[hybrid DFT (HSE06)] SnPb₃S₄ (space group #11), (010) surface, 6.2 Å thick layer: average nearest-neighbour interatomic distance = 2.596 Å, film thickness (nucleus to nucleus) = 3.976 Å, shortest interatomic distance = 2.382 Å
[DFT (r2SCAN)] Rh₂MnTi (space group #123), (110) surface, 4.3 Å thick layer (remark: doubtful: it includes the strain energy of another functional's geometry): γ_surf = 1.99 J/m²
[DFT (r2SCAN)] Sc4AsS2 (space group Cmcm): unit-cell parameter a = 3.696 Å, cell length b = 11.99 Å, c-axis lattice parameter = 12.18 Å, calculated density = 3.923 g cm⁻³, average nearest-neighbour interatomic distance = 2.531 Å, mean bond length at the As site for 6-fold coordination = 2.781 Å
[GAM] CuInCr4S8 (space group F-43m): highest spin moment of any atom = 3.218 Bohr magnetons [measured: ordered moment = 2.54 μB (A-site ordered spinel (breathing pyrochlore), for Cr, 2 K, powder neutron diffraction)]
[HISS] In₂Pt₂Sr (space group #2), Al(In) center (4-fold site), on 1 of 12 sublattice sites: electronic density of states near the Fermi level (within about 0.4 eV) = 0.381 states/eV per atom
[hybrid DFT (HSE06)] ZnV₂N (space group #194), (101̄0) surface, 9.9 Å thick layer: electronic density of states near the Fermi level (within about 0.2 eV) = 0.338 states/eV per atom
[r²SCAN+rVV10] Cu₂SrO₂ (space group #141), Pt(Cu) center, on 1 of 12 sublattice sites (remark: doubtful: it includes the strain energy of another functional's geometry): energy of substitution = 1.05 eV
[PBEsol+DMFT] Ti4MnIr (space group P4/mmm): highest long-lived on-site d-electron moment in the paramagnetic (PM) phase = 0.710 Bohr magnetons, max. instantaneous d moment = 2.031 Bohr magnetons
[DFT (r2SCAN)] Y4Cd4AlGa3 (space group Imm2): ΔH_f = -0.53 eV per atom
[DFT (PBEsol)] ThBaSb₂ (space group #166), (101̄0) surface, 9.3 Å thick layer: average nearest-neighbour interatomic distance = 3.159 Å, film thickness (nucleus to nucleus) = 9.602 Å, shortest interatomic distance = 2.986 Å
[DFT (PBEsol)] Ag₈Rh (space group #139), neutral Vac(Ag) center (next to 11 Ag and 1 Rh), 27-atom host supercell, Rh-rich regime: formation energy = 1.27 eV
[DFT (r2SCAN)] CuRhSe₄ (space group #10), (100) surface, 19.2 Å thick layer: γ_surf = 0.47 J/m²